Calculated properties

silver chloride (AgCl) in P6₃/mmc by HSE06 hybrid DFT => calculated direct gap Eg^dir 2.81 eV; vs lab value: AgCl (phase not stated): smallest direct gap 5.46 eV (4.2 K, exciton peak plus binding energy, optical absorption)
LaBiMgTiO₆ in R3 by HSE06 hybrid DFT => calculated direct gap Eg^dir 4.65 eV, calculated electronic band gap Eg with SOC included 4.01 eV
arsenic pentoxide (As₂O₅) in C2/c by HSE06 hybrid DFT => calculated direct gap Eg^dir 4.24 eV, calculated electronic band gap Eg with SOC included 4.01 eV
Sr₂YFe₃O₈ in P4/mmm by r2SCAN+U => calculated direct gap Eg^dir 1.81 eV, calculated electronic band gap Eg with SOC included 1.55 eV
Tl₂Ga₂Se₃S in C2/c by r2SCAN meta-GGA => calculated direct gap Eg^dir 1.91 eV
RaGeSi₅N₈ in Pmn2₁ by HSE06 hybrid DFT => calculated direct gap Eg^dir 4.31 eV, calculated electronic band gap Eg with SOC included 3.80 eV, ρ 4.92 g/cm3, E_hull (compound itself excluded from the hull) 82 meV/atom
ZnGaAlGeP₄ in I4̄ by HSE06 hybrid DFT => calculated direct gap Eg^dir 2.04 eV
Ba₂CO₄ in Pnma by HSE06 hybrid DFT => calculated direct gap Eg^dir 6.07 eV
monticellite (calcium magnesium orthosilicate) in Pnma by HSE06 hybrid DFT => calculated direct gap Eg^dir 6.55 eV
tellurium trioxide (TeO₃) in P4₂/nmc by HSE06 hybrid DFT => calculated direct gap Eg^dir 2.83 eV, calculated electronic band gap Eg with SOC included 2.84 eV; vs lab value: TeO3 (R-3c): optical gap 3.1 eV (at an unstated temperature, by diffuse reflectance)
Cd₄Te₂SeS in R3m by HSE06 hybrid DFT => calculated direct gap Eg^dir 0.90 eV, calculated electronic band gap Eg with SOC included 0.60 eV
alpha-silver(II) sulfate in C2/c by HSE06 hybrid DFT => calculated direct gap Eg^dir 1.97 eV